h-boron nitride(0001) slab [P6<sub>3</sub>/mmc, No. 194]
functional: HSE06, with the vacuum from r2SCAN+rVV10
ionization energy I from DFT-HSE06: 6.59 eV
hybrid-functional (HSE06) electron affinity at the most stable facet: 1.03 eV
observed: BN (cubic, F-43m): electron affinity -0.3 eV

mercury(II) tungstate(111) slab [C2/c, No. 15]
functional: HSE06, with the vacuum from r2SCAN+rVV10
ionization energy I from DFT-HSE06: 8.21 eV
hybrid-functional (HSE06) electron affinity at the most stable facet: 4.50 eV

Cu<sub>3</sub>TaTeSe<sub>2</sub>S(010) slab [Cm, No. 8]
functional: HSE06, with the vacuum from r2SCAN+rVV10
ionization energy I from DFT-HSE06: 4.96 eV
hybrid-functional (HSE06) electron affinity at the most stable facet: 2.81 eV

BeInF5 [Pnma], (011) surface, against: InP
functional: HSE06, with the vacuum from r2SCAN+rVV10
ionization energy I from DFT-HSE06: 10.76 eV
electron affinity χ calculated with HSE06: 3.08 eV

BiHg<sub>4</sub>S<sub>2</sub>Cl<sub>5</sub>(10-1) slab [P2<sub>1</sub>, No. 4]
functional: HSE06, with the vacuum from r2SCAN+rVV10
ionization energy I from DFT-HSE06: 7.06 eV
hybrid-functional (HSE06) electron affinity at the most stable facet: 3.75 eV

TlBiCl<sub>6</sub>(100) slab [C2/m, No. 12]
functional: HSE06, with the vacuum from r2SCAN+rVV10
ionization energy I from DFT-HSE06: 8.21 eV
electron affinity χ calculated with HSE06: 5.79 eV

GaAlPSe [R-3m], (0001) surface
functional: HSE06, with the vacuum from r2SCAN+rVV10
ionization energy I from DFT-HSE06: 4.98 eV
electron affinity χ calculated with HSE06: 3.35 eV

rutile germania(100) slab
functional: HSE06, with the vacuum from r2SCAN+rVV10
ionization energy I from DFT-HSE06: 9.57 eV
electron affinity χ calculated with HSE06: 5.75 eV

alpha-gallium(III) oxide(0001) slab, against: GaAs
functional: HSE06, with the vacuum from r2SCAN+rVV10
ionization energy I from DFT-HSE06: 7.76 eV
electron affinity χ calculated with HSE06: 3.06 eV
observed: Ga2O3 (C2/m): electron affinity 4 eV (approximate)

InAlF6 [R-3], (01-12) surface, against: InP
functional: HSE06, with the vacuum from r2SCAN
ionization energy I from DFT-HSE06: 12.48 eV
electron affinity χ calculated with HSE06: 4.74 eV

CuAlSiSe4 [I222], (001) surface
functional: HSE06, with the vacuum from r2SCAN+rVV10
ionization energy I from DFT-HSE06: 5.75 eV
hybrid-functional (HSE06) electron affinity at the most stable facet: 3.63 eV

thorium nitride fluoride(0001) slab [R-3m, No. 166]
functional: HSE06, with the vacuum from r2SCAN+rVV10
ionization energy I from DFT-HSE06: 4.61 eV
electron affinity χ calculated with HSE06: 1.32 eV

3R-gallium(II) selenide(0001) slab
functional: HSE06, with the vacuum from r2SCAN+rVV10
ionization energy I from DFT-HSE06: 5.33 eV
hybrid-functional (HSE06) electron affinity at the most stable facet: 3.60 eV
observed: GaSe (P-6m2): ionisation energy 5.4 eV (ultraviolet photoemission in ultrahigh vacuum); GaSe (phase not stated): electron affinity 3.35 eV

Ba<sub>2</sub>ZnN<sub>2</sub>(101) slab [I4/mmm, No. 139]
functional: HSE06, with the vacuum from r2SCAN+rVV10
ionization energy I from DFT-HSE06: 1.93 eV
electron affinity χ calculated with HSE06: 0.69 eV

As4XeKrO6 [P1], (001) surface
functional: HSE06, with the vacuum from r2SCAN+rVV10
ionization energy I from DFT-HSE06: 6.84 eV
hybrid-functional (HSE06) electron affinity at the most stable facet: 1.25 eV

Zn2ScO2N [P-3m1], (10-10) surface
functional: HSE06, with the vacuum from r2SCAN+rVV10
ionization energy I from DFT-HSE06: 4.54 eV
hybrid-functional (HSE06) electron affinity at the most stable facet: 2.52 eV